| Formula | Space group | Case | Theory | Remark | Atomic volume [Å3/atom] | measured |
|---|---|---|---|---|---|---|
| ScSi2 | P6/mmm, hexagonal | - | r²SCAN | - | 16.9 | volume 15.02 Å³/atom (diffraction) |
| LuMn6Se8 | Fm-3m, cubic | -1% uniaxial strain along [111] | PET-OMat-S (machine-learned potential) | not the ground state | 29.6 | - |
| Mg2SnO4 | C2/m, monoclinic | -0.75% uniaxial strain along [100] | rigid-ion Morse (force field) | - | 11.6 | - |
| Zr3GeP | Cm | Cm order with 50% unlike pairs | PBEsol | - | 19.5 | - |
| ZrS2 | P63mc, hexagonal | - | HSE06+D3 | - | 23.5 | - |
| Fe7Ni9 | I4/mmm, tetragonal | - | r²SCAN | not the ground state; doubtful | 11.1 | - |
| HfTi3Co2Au2 | Cm, monoclinic | at 10 GPa | PBEsol | - | 14.5 | - |
| Cd2GeSe4 | Ama2, orthorhombic | - | PET-OMAD-S (machine-learned potential) | - | 26.8 | - |
| V11Ni | Immm, orthorhombic | - | HSE06 | - | 12.8 | - |
| Hf2Ti4NiSb | Pm, monoclinic | -1.6% biaxial strain in the (100) plane | PBEsol | - | 16.7 | - |
| Sn4H8N2S2 | C2/c, monoclinic | +2% biaxial strain in the (001) plane | rVV10 | - | 16.9 | - |
| UNi4In | F-43m, cubic | - | SevenNet-0 (machine-learned potential) | - | 14.3 | - |
| CdClI | P21/m | +3.6% uniaxial strain along [001] | HSE06+D3 | - | 33.0 | - |
| Ge2SnSiO8 | Pmmm | +2% uniaxial strain along [001] | rigid-ion Morse (force field) | - | 9.9 | - |
| Pt2Pd3Si4 | P3m1, trigonal | at 10 GPa | PET-OMat-S (machine-learned potential) | - | 15.3 | - |
| MgZnSe2 | P3m1, trigonal | +1.5% uniaxial strain along [0001] | r²SCAN | - | 24.6 | - |
| Au2NiSn | P4/nmm | - | BEEF-vdW | - | 17.8 | - |
| TaW5Mo | Fmm2, orthorhombic | - | EAM (force field) | - | 16.1 | - |
| CdPbPSb | I212121, orthorhombic | - | PET-OMat-S (machine-learned potential) | - | 32.6 | - |
| Hf2ZnO | Cmcm, orthorhombic | - | HSE06 | - | 15.1 | - |
| TiCo2PtSi4 | Pm, monoclinic | - | PBEsol | - | 13.4 | - |
| Ta2Mn3Al | Cmmm, orthorhombic | -2.4% biaxial strain in the (001) plane | MACE-MPA-0 (machine-learned potential) | - | 13.5 | - |
| TiS2 | Pa-3, cubic | - | r2SCAN+D3(BJ) | - | 17.7 | TiS2 (C2/m): volume 39.12 Å³/atom (diffraction) |
| Ge2SSe | Pmn21, orthorhombic | - | rev-vdW-DF2 | - | 22.2 | - |
| HfNb3C2P2 | P3m1 | - | HSE06 | - | 13.7 | - |
| Cu5Ir | Cmmm | - | PET-OMat-S (machine-learned potential) | - | 12.4 | - |
| LaNiCuSi2 | P4/nmm, tetragonal | - | r²SCAN | - | 16.5 | - |
| Sc5AgS8 | F-43m, cubic | -0.5% biaxial strain in the (111) plane | PBEsol | - | 21.3 | - |
| In3Ga4AlSb8 | Pm, monoclinic | - | PBEsol | - | 30.9 | - |
| MgCu2O3 | Pmmn | +0.5% uniaxial strain along [100] | PBEsol | - | 9.9 | unstrained MgCu2O3 (Pmmn): volume 9.94 Å³/atom (diffraction) |
| Ga3AlSe3S | P3m1, trigonal | +1.5% biaxial strain in the (0001) plane | HSE06+D3 | - | 24.8 | - |
| Mg4Ge3Se5Te2 | R3m, rhombohedral | - | r²SCAN | - | 22.8 | - |